Computed values

Crystal  Symmetry  System  Functional  Remark  Result  experiment
α-MoTe<sub>2</sub>  -  -1% biaxial strain in the (0001) plane  LDA  without LO-TO splitting  highest zone-center phonon frequency 294 cm-1  unstrained MoTe2 (P63/mmc): highest zone-centre phonon = 290 cm⁻¹ (micro-Raman)
cubic Sr<sub>3</sub>CaF<sub>8</sub>  Pm-3m, #221  -  PBE  -  volume 16 Å³/atom  -